| Crystal | Space group | Case | Functional | Remark | Result | expt. |
|---|---|---|---|---|---|---|
| rock-salt ScAs | Fm-3m | at 5 GPa | PBE | - | calculated Eg 0.00 eV | ScAs (Fm-3m) at ambient pressure: band gap = 0 eV (metallic, no gap) |
| Ti2MoB6 | R-3m | - | PBE | - | volume 8.6 Å^3/atom | - |
| LiRuIn2 | Fm-3m | - | r²SCAN | - | electronic DOS in a window of about ±0.2 eV centered on the Fermi energy 0.472 states/eV per atom; average band velocity magnitude at EF 6.772 10⁵ m/s | - |
| AgCu2Sn | P-6m2, hexagonal | - | PBE | - | electronic DOS in a window of about ±0.2 eV centered on the Fermi energy 0.424 states/eV per atom; average band velocity magnitude at EF 9.192 10⁵ m/s | - |
| L11 silver antimony telluride | - | - | PBEsol | doubtful | electronic DOS in a window of about ±0.2 eV centered on the Fermi energy 0.255 states/eV per atom | - |
| 3C-silicon carbide | - | - | WC | - | calculated Eg 1.28 eV | band gap = 2.39 eV (3C, 298 K) |
| blue gold (AuIn2) | - | -1% uniaxial strain along [001] | PBEsol | - | basal-plane ρλ 11.13 10⁻¹⁶ Ω m²; c-axis resistivity–mean free path product 11.06 10⁻¹⁶ Ω m²; strain energy 0.058 meV per atom; σ_uniaxial (tensile > 0) -0.297 GPa | - |
| Lu2ZrB6 | R-3m | - | PET-OMAD-S (machine-learned potential) | - | polycrystalline shear modulus in the Voigt-Reuss-Hill approximation 164.7 GPa; modulus of elasticity (Hill average) 375.8 GPa; highest zone-center phonon frequency of the computed cell 736.3 cm⁻¹; excess enthalpy over a mechanical mixture of P6/mmm LuB2 and P6/mmm ZrB2 4.535 meV per atom; polycrystalline Poisson's ratio ν (Hill average) 0.141; longitudinal sound speed in the polycrystalline material 6.637 km/s | - |
| ordered Si0.5Sn0.5 | P-6m2, hexagonal | -2.4% biaxial strain in the (0001) plane, other dimensions held | r²SCAN | - | strain energy 17.04 meV per atom; mean in-plane stress (negative in compression) -4.416 GPa | - |
| cubic strontium fluoride | - | at 6 GPa | LDA | without LO-TO splitting | highest-frequency Γ mode without LO–TO splitting 332 cm⁻¹ | SrF2 (fluorite, Fm-3m) at ambient pressure: highest zone-centre phonon = 383 cm⁻¹ (300 K) |
| indium(I) bromide (InBr) | Cmcm, orthorhombic | - | LDA (VWN) | - | calculated lowest direct band-gap energy E_dir 0.943 eV | smallest direct gap = 2.33 eV (2 K, polarised reflection) |
| ordered Ge0.375Si0.625 | P-4m2, tetragonal | - | LDA | - | formation energy per atom 0.02 eV per atom | - |
| TlMgBi | P4/nmm, tetragonal | on the lattice of KMgBi | r²SCAN | - | mean NN distance 3.237 Å; Tl-site bond length averaged over the 9 nearest neighbours 3.735 Å | - |
| D022-TiGa3 | I4/mmm, tetragonal | -0.5% biaxial strain in the (001) plane | r²SCAN | - | calculated Eg 0.00 eV | unstrained TiGa3 (tetragonal, I4/mmm): band gap = 0 eV (a metal, no gap) |
| LaPb3 | Pm-3m, cubic | - | PBEsol | - | formation energy per atom -0.49 eV per atom | formation enthalpy = -49.18 kcal/mol, or -0.5332 eV/atom (AuCu3 type, 298 K, DTA) |
| Mg2ZnO3 | I4/mmm, tetragonal | +1.5% biaxial strain in the (001) plane | PBEsol | - | a 3.041 Å; lattice parameter c 12.54 Å; mass density 4.639 g/cm^3; mean NN distance 2.084 Å; shortest O–neighbor distance in the first coordination shell 2.072 Å; longest center-to-vertex distance in the O coordination polyhedron 2.151 Å | - |